Computed values

In(OH)3 in R-3, rhombohedral was studied in revTPSS, where its volume per atom equals 9 Å3/atom.

IrS2 in Pnma, orthorhombic was studied in HSE06, corrected for spin-orbit coupling, where its formation energy from the elements equals -0.6 eV/atom. Measurements on it find a formation enthalpy of -34.6 kcal/mol (298 K).

WAl4 in Cm was studied in SCAN, where its total magnetic moment per atom equals 0.0 Bohr magnetons per atom.

Mg7Si4O14(OH)2 in C2, monoclinic was studied in SCAN, where its volume per atom equals 9 Å3/atom. When Mg7Si4O14(OH)2 (Pmma) is measured, the volume is 9.28 Å³/atom (diffraction).

C14 ScMn2 in P6_3/mmc, hexagonal was studied in vdW-DF3-opt2, where its volume per atom equals 14 Å3/atom.

Within HSE06+D3, ZnIn2Te4 in I-4, tetragonal is found to have a calculated band gap of 1.8 eV. Experimentally, it has a band gap of 1.4 eV (indirect, photoconductivity).

Within r2SCAN+rVV10, corundum-type Co4Nb2O9 is found to have a volume per atom of 11 Å3/atom. In experiments on it, the volume is 10.93 Å³/atom (297 K, diffraction).

Within HSE06+D3, FePS3 in C2/m, monoclinic (remark: D3 may have made this false) is found to have a formation energy from the elements of -0.6 eV/atom.

demicheleite-(Cl) (BiSCl) was studied in r2SCAN+rVV10, where its cohesive energy equals 3.14 eV/atom.

Within r2SCAN-L, Td-WTe2 is found to have a volume per atom of 28 Å3/atom.

Within PBE+D3, 1T-TiSe2 is found to have a bulk elastic modulus of 44 GPa.

Within r2SCAN-L, CaZn2N2 in P-3m1, trigonal is found to have a calculated min. direct gap of 0.89 eV. In experiments on it, the band gap is 1.9 eV (crystalline CaZn2N2, powder, 300 K, optical absorption).

Within RPBE, hexagonal MnPtGa in P6_3/mmc, hexagonal is found to have a volume per atom of 16 Å3/atom. Experiment gives it a volume of 15.08 Å³/atom (diffraction).

9R-BaRuO3 was studied in rVV10, where its volume per atom equals 14 Å3/atom. In experiments on it, the volume is 13.78 Å³/atom (diffraction).

chalcopyrite CdSiAs2 (single point on the r2SCAN geometry) was studied in r2SCAN with independent particles and r2SCAN's gap, where its high-frequency relative permittivity equals 11.6. Experimentally, it has an electronic permittivity of 11.6 (in the basal plane).

Within HSE06+D3, cubic Hf3N4 in I-43d is found to have a calculated min. direct gap of 1.99 eV. Experiment gives Hf3N4 (I-43d) a band gap of 2.05 eV (soft X-ray absorption and emission spectroscopy).